Computed values

- MgIn2S3 in P-3m1: PBEsol C33 106.6 GPa, C44 30.76 GPa, Hill-averaged Poisson ratio 0.319, longitudinal sound speed in the polycrystalline material 4.732 km s⁻¹, vt (polycrystal) 2.438 km s⁻¹, ΘD (elastic) 297.1 K
- Pd3InSn2 in P-6m2: SOGGA11 C33 168.6 GPa, C44 34.78 GPa, Hill-averaged Poisson ratio 0.344, longitudinal sound speed in the polycrystalline material 4.114 km s⁻¹, vt (polycrystal) 2.004 km s⁻¹, ΘD (elastic) 243.0 K
- CrRu8 in I4/mmm: PBEsol C33 490.4 GPa, C44 247.2 GPa, Hill-averaged Poisson ratio 0.269, longitudinal sound speed in the polycrystalline material 6.918 km s⁻¹, vt (polycrystal) 3.891 km s⁻¹, ΘD (elastic) 545.6 K
- As2SeTe2 in R-3m, on the lattice of Sc2SeTe2: r2SCAN+rVV10 C33 25.46 GPa, C44 11.84 GPa, Hill-averaged Poisson ratio 0.212
- A-type Y2O3 in P-3m1: PBEsol C33 181.6 GPa, C44 87.21 GPa, Hill-averaged Poisson ratio 0.347, longitudinal sound speed in the polycrystalline material 6.229 km s⁻¹, vt (polycrystal) 3.011 km s⁻¹, ΘD (elastic) 425.8 K [observed: Y2O3 (Ia-3): longitudinal speed of sound 6.931 km/s (polycrystal, 99.7% dense, ultrasonic), transverse speed of sound 3.712 km/s (polycrystal, 99.7% dense, ultrasonic); Y2O3 (bixbyite, Ia-3): Debye temperature 460 K; Y2O3 (cubic, Ia-3): Poisson's ratio 0.29 (polycrystal)]
- CaInAsSe in R3m: r²SCAN C33 77.11 GPa, C44 0.76 GPa, Hill-averaged Poisson ratio 0.425
- Mg4Pd3Cu in R-3m: HSE06 C33 155.6 GPa, C44 26.31 GPa, Hill-averaged Poisson ratio 0.349, longitudinal sound speed in the polycrystalline material 4.513 km s⁻¹, vt (polycrystal) 2.174 km s⁻¹, ΘD (elastic) 289.4 K
- CsYCdCl6 in P312: PBEsol C33 14.47 GPa, C44 5.91 GPa, Hill-averaged Poisson ratio 0.342, longitudinal sound speed in the polycrystalline material 2.730 km s⁻¹, vt (polycrystal) 1.337 km s⁻¹, ΘD (elastic) 137.7 K
- NbNi2Al3 in P4/mmm: PBEsol C33 211.0 GPa, C44 124.7 GPa, Hill-averaged Poisson ratio 0.290, longitudinal sound speed in the polycrystalline material 6.710 km s⁻¹, vt (polycrystal) 3.647 km s⁻¹, ΘD (elastic) 512.2 K
- CsPdO6Br in P312: PBEsol C33 64.69 GPa, C44 12.46 GPa, Hill-averaged Poisson ratio 0.308, longitudinal sound speed in the polycrystalline material 4.405 km s⁻¹, vt (polycrystal) 2.322 km s⁻¹, ΘD (elastic) 304.9 K
- La6Co2Pt in P-31m: PBEsol C33 29.72 GPa, C44 6.52 GPa, Hill-averaged Poisson ratio 0.300, longitudinal sound speed in the polycrystalline material 2.286 km s⁻¹, vt (polycrystal) 1.223 km s⁻¹, ΘD (elastic) 129.7 K
- Hf2CAs in P6_3/mmc, in the unit cell of Hf2CSb: r²SCAN C33 140.1 GPa, C44 76.81 GPa, Hill-averaged Poisson ratio 0.277, longitudinal sound speed in the polycrystalline material 4.118 km s⁻¹, vt (polycrystal) 2.289 km s⁻¹, ΘD (elastic) 293.2 K
- Ba2SbBr in R-3m: PBEsol+D3(BJ) C33 24.61 GPa, C44 28.48 GPa, Hill-averaged Poisson ratio 0.276, longitudinal sound speed in the polycrystalline material 3.052 km s⁻¹, vt (polycrystal) 1.698 km s⁻¹, ΘD (elastic) 168.0 K
- Nb2V2C3N in R-3m: HSE06 C33 583.7 GPa, C44 188.8 GPa, Hill-averaged Poisson ratio 0.254, longitudinal sound speed in the polycrystalline material 9.073 km s⁻¹, vt (polycrystal) 5.208 km s⁻¹, ΘD (elastic) 805.4 K
- SnPt2S3Se3 in P3m1: r2SCAN+D3(BJ) C33 28.66 GPa, C44 14.98 GPa, Hill-averaged Poisson ratio 0.237, directionally averaged hole effective mass (harmonic mean) 1.135 m₀
- PdPtAuZn in I4/mmm: PBEsol C33 215.7 GPa, C44 88.14 GPa, Hill-averaged Poisson ratio 0.387, longitudinal sound speed in the polycrystalline material 4.054 km s⁻¹, vt (polycrystal) 1.741 km s⁻¹, ΘD (elastic) 238.4 K
- CuTi4Al5 in P4/mmm: r²SCAN C33 173.1 GPa, C44 123.3 GPa, Hill-averaged Poisson ratio 0.240, longitudinal sound speed in the polycrystalline material 7.351 km s⁻¹, vt (polycrystal) 4.300 km s⁻¹, ΘD (elastic) 570.3 K
- CsRbOsO4 in I-4: HSE06 C33 17.92 GPa, C44 2.11 GPa, Hill-averaged Poisson ratio 0.390
- Ba2SnTe3 in P-3m1: r²SCAN C33 52.24 GPa, C44 29.24 GPa, Hill-averaged Poisson ratio 0.267, longitudinal sound speed in the polycrystalline material 3.343 km s⁻¹, vt (polycrystal) 1.885 km s⁻¹, ΘD (elastic) 182.2 K
- Sc4Sb2PS in P4/mmm: PBEsol C33 198.8 GPa, C44 34.72 GPa, Hill-averaged Poisson ratio 0.252, longitudinal sound speed in the polycrystalline material 5.651 km s⁻¹, vt (polycrystal) 3.254 km s⁻¹, ΘD (elastic) 388.6 K
- 2H-WSSe: r2SCAN+rVV10 C33 52.64 GPa, C44 15.93 GPa, Hill-averaged Poisson ratio 0.200
- SrCuSF in P4/nmm: PBEsol C33 106.1 GPa, C44 44.05 GPa, Hill-averaged Poisson ratio 0.286, longitudinal sound speed in the polycrystalline material 4.971 km s⁻¹, vt (polycrystal) 2.721 km s⁻¹, ΘD (elastic) 356.9 K
- SrNiGa6 in P4/mmm, in the unit cell of CaNiGa6: r²SCAN C33 152.4 GPa, C44 39.41 GPa, Hill-averaged Poisson ratio 0.289, longitudinal sound speed in the polycrystalline material 4.730 km s⁻¹, vt (polycrystal) 2.578 km s⁻¹, ΘD (elastic) 329.0 K
- Ta8Pt in I4/mmm: PBEsol C33 304.3 GPa, C44 85.52 GPa, Hill-averaged Poisson ratio 0.335, longitudinal sound speed in the polycrystalline material 4.350 km s⁻¹, vt (polycrystal) 2.166 km s⁻¹, ΘD (elastic) 279.9 K
- Ti4NbN4 in I4/m: HSE06 C33 494.4 GPa, C44 146.1 GPa, Hill-averaged Poisson ratio 0.255, longitudinal sound speed in the polycrystalline material 9.093 km s⁻¹, vt (polycrystal) 5.213 km s⁻¹, ΘD (elastic) 788.1 K
- ordered ZnSe0.2Te0.8 in I-4m2: PBEsol C33 73.11 GPa, C44 33.08 GPa, Hill-averaged Poisson ratio 0.297, longitudinal sound speed in the polycrystalline material 3.884 km s⁻¹, vt (polycrystal) 2.087 km s⁻¹, ΘD (elastic) 232.0 K
- AlSe in P63mc: rVV10 C33 37.88 GPa, C44 7.82 GPa, Hill-averaged Poisson ratio 0.268
- Ag8Ge in I4/mmm: r²SCAN C33 123.2 GPa, C44 41.97 GPa, Hill-averaged Poisson ratio 0.376, longitudinal sound speed in the polycrystalline material 3.702 km s⁻¹, vt (polycrystal) 1.651 km s⁻¹, ΘD (elastic) 214.4 K
- AgIn4AlSe8 in P-42m: r²SCAN C33 36.18 GPa, C44 17.46 GPa, Hill-averaged Poisson ratio 0.282, longitudinal sound speed in the polycrystalline material 3.118 km s⁻¹, vt (polycrystal) 1.717 km s⁻¹, ΘD (elastic) 186.6 K
- Ti2PBi in P6_3/mmc: LDA C33 191.5 GPa, C44 113.2 GPa, Hill-averaged Poisson ratio 0.263, longitudinal sound speed in the polycrystalline material 5.259 km s⁻¹, vt (polycrystal) 2.982 km s⁻¹, ΘD (elastic) 378.0 K
- FeSi5 in I4/mcm: PBEsol C33 336.1 GPa, C44 25.32 GPa, Hill-averaged Poisson ratio 0.340, longitudinal sound speed in the polycrystalline material 7.181 km s⁻¹, vt (polycrystal) 3.533 km s⁻¹, ΘD (elastic) 503.3 K
- NbMo3S7Se in P3m1: rVV10 C33 58.03 GPa, C44 10.87 GPa, Hill-averaged Poisson ratio 0.265